First-principles data

| Compound | Space group | Case | experiment | Functional | Remark | Result |
|---|---|---|---|---|---|---|
| rhombohedral SbI3 | R-3 | - | cohesive energy = 1.73 eV per atom (heats of formation) | r2SCAN+rVV10 | - | crystal cohesive energy 2.16 eV/atom |
| Pb2MnO4 | P-421c, #114 | - | - | BLYP | - | ΔE_f -1.5 eV/atom |
| Tl-2212 (TBCCO-2212) | - | - | - | vdW-DF-cx | - | net magnetic moment μ 0.0 μB per atom |
| Ti2GeC MAX phase | - | - | - | PBE0 | - | aggregate shear modulus 121 GPa; polycrystalline elastic modulus E 295 GPa; polycrystalline Poisson's ratio ν 0.220; second-order elastic constant C11 319 GPa; second-order elastic constant C12 90.2 GPa; second-order elastic constant C13 108 GPa |
| CoF2 | P42/mnm | - | ordered moment = 2.57 μB (for Co, at a low temperature) | r2SCAN | - | Co spin moment 2.59 Bohr magnetons |
| GdRh2Si2 | I4/mmm, #139 | - | - | r2SCAN+D3 | - | Gd spin moment 7.14 Bohr magnetons |
| Na6Si3OS8 | P21/c | - | - | revTPSS | - | mean atomic volume 22 Å³ per atom |
| alpha-indium monochloride | - | - | formation enthalpy = -186.2 kJ/mol, or -0.9649 eV/atom (cubic, 298 K) | r2SCAN+rVV10 | - | ΔE_f -1.0 eV/atom |
| MnP-type rhodium monogermanide | - | - | volume = 15.01 Å³/atom (diffraction) | LDA | - | mean atomic volume 15 Å³ per atom |
| marshite (copper monoiodide) | - | on the r2SCAN+rVV10 structure | electronic permittivity = 4.84 | PBEsol | on the structure from r²SCAN+rVV10 | high-frequency relative permittivity 6.66 |
| β-Bi2Mo2O9 | - | - | optical gap = 2.7 eV (direct transition assumed, diffuse reflectance Tauc plot) | r2SCAN0 | - | theoretical band gap E_g 4.9 eV |
| lorándite TlAsS2 | - | - | - | r2SCAN, corrected for spin-orbit coupling | - | ΔE_f -0.3 eV/atom |
| hcp elemental terbium | - | - | ordered moment = 9.5 μB (hcp, for Tb, neutron diffraction) | PBE | 4f moments left out | Tb spin moment 0.00 Bohr magnetons |
| MnP-type platinum monosilicide | - | - | formation enthalpy = -120 kJ/mol (298.15 K) | HSE06 | - | ΔE_f -0.8 eV/atom |
| disodium trititanate | P21/m, #11 | - | - | revPBE | the highest polar mode's | zone-center transverse-optic mode frequency ω_TO 856 1/cm |
| CsCl-type thallium monobromide | - | - | longitudinal speed of sound = 2.142 km/s (CsCl type, single crystal, 298 K, Hill average of single-crystal constants, ultrasonic pulse), transverse speed of sound = 1.096 km/s (CsCl type, single crystal, 298 K, Hill average of single-crystal constants, ultrasonic pulse), Debye temperature = 115.6 K (CsCl type, single crystal, 298 K, from elastic constants, Hill average of single-crystal constants, ultrasonic pulse) | rev-vdW-DF2 | - | longitudinal sound velocity 2.27 km/s; shear sound velocity 1.20 km/s; Debye temp. 126 K |
| NaCaB5O6(OH)6·5H2O | P-1, #2 | - | - | AM05 | - | second-order elastic constant C33 66.4 GPa; second-order elastic constant C44 19.7 GPa; second-order elastic constant C66 17.8 GPa |
| TlHgCl3 | Pnma, #62 | - | band gap = 2.74 eV (single crystal, 292 K, optical absorption edge) | r2SCAN0 | - | theoretical direct gap E_g^dir 4.87 eV |
| Ti2Ag | I4/mmm | - | a = 2.96, c = 11.85 Å (MoSi2 type (C11b), converted to the accepted unit cell) | LAK | - | unit-cell edge length a 2.965 angstrom; cell parameter along the c axis 12.337 angstrom |
| tremolite (Ca2Mg5Si8O22(OH)2) | - | - | - | r2SCAN | - | unit-cell edge length a 9.849 angstrom; b 18.033 angstrom; cell parameter along the c axis 5.280 angstrom; lattice angle β 104.69 ° |
| CeRhIn5 | P4/mmm, #123 | - | a = 4.653, c = 7.538 Å (tetragonal HoCoGa5 type, single crystal, powder x-ray diffraction) | BLYP | - | unit-cell edge length a 4.835 angstrom; cell parameter along the c axis 7.764 angstrom |
| cubic boron monoarsenide | - | - | zone-centre TO phonon = 704 cm⁻¹ (zincblende, 11B-dominated mode in natural-isotope BAs, no LO-TO splitting observed, Raman spectroscopy) | r2SCAN-L | - | zone-center transverse-optic mode frequency ω_TO 680 1/cm |
| vanadium aluminium carbide MAX phase | P63/mmc, #194 | - | bulk modulus = 201 GPa (MAX phase) | AM05 | - | K_0 185 GPa |
| matlockite-type SrClF | P4/nmm | - | volume = 19.74 Å³/atom (diffraction) | BEEF-vdW | - | mean atomic volume 21 Å³ per atom |